First-principles data

| crystal | space group | case | experiment | method | remark | result |
|---|---|---|---|---|---|---|
| defect chalcopyrite HgGa2Se4 | I-4 | - | density = 6.1 g/cm³ (direct experimental density, not x-ray), a = 5.715, c = 10.78 Å (defect chalcopyrite, 298 K) | r2SCAN | - | density 5.947 g/cm³; mean distance to the nearest neighbour 2.460 Å; lattice constant a 5.811 Å; lattice constant c 10.85 Å; mean distance from the Hg site to its 4 nearest neighbours 2.677 Å |
| In4As3N | P-43m, No. 215 | - | - | PBE | - | density 5.684 g/cm³; mean distance to the nearest neighbour 2.419 Å; lattice constant a 5.886 Å; mean distance from the As site to its 4 nearest neighbours 2.650 Å |
| Pb3SnTi2O9 | P4mm | - | - | PBE | - | density 7.505 g/cm³; mean distance to the nearest neighbour 2.036 Å; lattice constant a 3.864 Å; lattice constant c 14.52 Å; mean distance from the Sn site to its 5 nearest neighbours 2.053 Å |
| BiAuS2 | P3m1, No. 156 | - | - | PBE+D3(BJ) | - | density 7.433 g/cm³; mean distance to the nearest neighbour 2.587 Å; lattice constant a 4.189 Å; lattice constant c 6.910 Å; mean distance from the Bi site to its 4 nearest neighbours 2.754 Å |
| chalcopyrite GaAgTe2 | - | - | density = 6.05 g/cm³ (chalcopyrite, X-ray) | PBEsol | doubtful | density 5.986 g/cm³ |
| In8P3As5 | Pm, No. 6 | Pm order with 33% unlike pairs | - | r2SCAN | - | density 5.245 g/cm³; mean distance to the nearest neighbour 2.597 Å; lattice constant a 7.384 Å; lattice constant b 4.266 Å; lattice constant c 14.15 Å; β of the conventional cell 100.1 ° |
| TaCuRbN2 | P-4m2, No. 115 | - | - | PBE | - | density 6.308 g/cm³; mean distance to the nearest neighbour 2.275 Å; lattice constant a 3.775 Å; lattice constant c 6.612 Å; mean distance from the Ta site to its 4 nearest neighbours 2.069 Å |
| ZnCdAsCl | P3m1, No. 156 | - | - | PBE+D3(BJ) | - | density 4.654 g/cm³; mean distance to the nearest neighbour 2.516 Å; lattice constant a 4.154 Å; lattice constant c 6.882 Å; mean distance from the Zn site to its 3 nearest neighbours 2.402 Å |
| Mg2BeO3 | Imm2, No. 44 | - | - | PBE | - | density 2.837 g/cm³; mean distance to the nearest neighbour 1.782 Å; lattice constant a 3.071 Å; lattice constant b 9.236 Å; lattice constant c 4.358 Å; mean distance from the Mg site to its 4 nearest neighbours 1.973 Å |
| YAuTe2 | R3m, No. 160 | - | - | PBE | - | density 6.038 g/cm³; mean distance to the nearest neighbour 2.852 Å; lattice constant a 4.605 Å; mean distance from the Y site to its 4 nearest neighbours 2.979 Å |
| Co5Pd | P-6m2, No. 187 | - | - | PBE | - | density 9.463 g/cm³; mean distance to the nearest neighbour 2.471 Å; lattice constant a 2.570 Å; lattice constant c 12.30 Å; mean distance from the Co site to its 12 nearest neighbours 2.537 Å |
| AgCd | P-6m2, No. 187 | - | - | PBEsol | - | density 10.04 g/cm³; mean distance to the nearest neighbour 2.916 Å; lattice constant a 2.993 Å; lattice constant c 4.698 Å; mean distance from the Ag site to its 12 nearest neighbours 2.955 Å |
| Y8O8STe3 | P4/mmm, No. 123 | - | - | PBEsol | - | density 5.759 g/cm³; mean distance to the nearest neighbour 2.442 Å; lattice constant a 3.854 Å; lattice constant c 24.35 Å; mean distance from the Y site to its 4 nearest neighbours 2.215 Å |
| C2Ge3Si7 | Cm, No. 8 | - | - | r2SCAN | - | density 3.430 g/cm³; mean distance to the nearest neighbour 2.132 Å; lattice constant a 18.84 Å; lattice constant b 3.728 Å; lattice constant c 6.046 Å; β of the conventional cell 90.16 ° |
| Zr4HfSe10 | I4/m, No. 87 | - | - | PBEsol | - | density 6.435 g/cm³; mean distance to the nearest neighbour 2.763 Å; lattice constant a 10.28 Å; lattice constant c 6.515 Å; mean distance from the Se site to its 4 nearest neighbours 2.819 Å |
| Al2InBN4 | P3m1, No. 156 | - | - | PBE | - | density 4.545 g/cm³; mean distance to the nearest neighbour 1.807 Å; lattice constant a 3.112 Å; lattice constant c 10.27 Å; mean distance from the In site to its 4 nearest neighbours 2.088 Å |
| ScCuF2Cl2 | P4mm, No. 99 | - | - | PBE+D3(BJ) | - | density 3.631 g/cm³; mean distance to the nearest neighbour 2.246 Å; lattice constant a 3.532 Å; lattice constant c 7.970 Å; mean distance from the Sc site to its 4 nearest neighbours 1.983 Å |
| LiSbS2 | C2/c, No. 15 | - | a = 8.021, b = 7.924, c = 6.699 Å (293 K, powder X-ray diffraction, on the paper's own axes) | PBEsol | - | density 4.055 g/cm³; lattice constant a 7.597 Å; lattice constant b 7.610 Å; lattice constant c 6.650 Å; β of the conventional cell 124.8 °; shortest distance from Li to another atom 2.668 Å |
| TaHf | Cmmm, No. 65 | - | - | PBEsol | - | density 15.54 g/cm³; mean distance to the nearest neighbour 2.912 Å; lattice constant a 3.348 Å; lattice constant b 4.766 Å; lattice constant c 4.816 Å; mean distance from the Hf site to its 8 nearest neighbours 2.922 Å |
| chalcopyrite InAgTe2 | - | - | density = 6.12 g/cm³ (chalcopyrite, X-ray), a = 6.42, c = 12.59 Å (chalcopyrite, 298 K) | PBE | - | density 5.661 g/cm³; mean distance to the nearest neighbour 2.823 Å; lattice constant a 6.568 Å; lattice constant c 13.00 Å; shortest distance from Ag to another atom 2.812 Å |
| cubic CsPbF3 | Pm-3m | - | density = 6 g/cm³, a = 4.775 Å (diffraction) | PBEsol | - | density 5.936 g/cm³; mean distance to the nearest neighbour 2.603 Å; lattice constant a 4.807 Å; mean distance from the F site to its 2 nearest neighbours 2.404 Å |
| VTiHfN3 | P3m1, No. 156 | - | - | PBEsol | - | density 9.080 g/cm³; mean distance to the nearest neighbour 2.116 Å; lattice constant a 3.038 Å; lattice constant c 7.303 Å; mean distance from the V site to its 6 nearest neighbours 2.092 Å |
| VLiBr4 | I41md, No. 109 | - | - | PBEsol | - | density 4.428 g/cm³; mean distance to the nearest neighbour 2.500 Å; lattice constant a 8.557 Å; lattice constant c 7.734 Å; mean distance from the Br site to its 3 nearest neighbours 2.579 Å |
| B2 HgLu | - | - | a = 3.607 Å (diffraction) | PBEsol | - | density 13.45 g/cm³; mean distance to the nearest neighbour 3.112 Å; lattice constant a 3.593 Å; mean distance from the Lu site to its 8 nearest neighbours 3.112 Å |